orthorhombic copper monosulfide in Cmcm, No. 63 by r²SCAN → ω<sub>p</sub> (E ∥ a) 4.1 eV, Drude plasma frequency along b 4.1 eV, c-axis plasma frequency 1.4 eV; vs measured: CuS (P63/mmc): plasma energy = 4.02 eV (nanostructure, Drude fit)
hcp aluminum in P6<sub>3</sub>/mmc, No. 194 by r²SCAN → plasma energy ħω_p 12.7 eV, Fermi velocity v<sub>F</sub> (rms) 1.61 ×10⁶ m/s, spin-summed density of states at the Fermi energy 0.39 per eV per atom, Eliashberg coupling constant λ 0.44, transport electron-phonon coupling constant 0.36, energy below which phonons contribute 50% of the transport coupling constant λ<sub>tr</sub> 25 meV; vs measured: Al (Fm-3m): plasma energy = 14.76 eV (Drude fit to measurements, epsilon infinity taken as 1); Al (phase not stated): electron–phonon coupling constant = 0.38 (by McMillan's formula, from Tc and Debye temperature, mu* = 0.1)
Ti<sub>2</sub>VSi<sub>6</sub> in C222, No. 21 by r²SCAN → ω<sub>p</sub> (E ∥ a) 4.3 eV, Drude plasma frequency along b 4.4 eV, c-axis plasma frequency 3.8 eV
Ti<sub>4</sub>BN<sub>2</sub> in Cmcm, No. 63 by r²SCAN → plasma energy ħω_p 2.9 eV, Fermi velocity v<sub>F</sub> (rms) 0.32 ×10⁶ m/s, spin-summed density of states at the Fermi energy 0.34 per eV per atom, Eliashberg coupling constant λ 0.31, transport electron-phonon coupling constant 0.34, energy below which phonons contribute 50% of the transport coupling constant λ<sub>tr</sub> 35 meV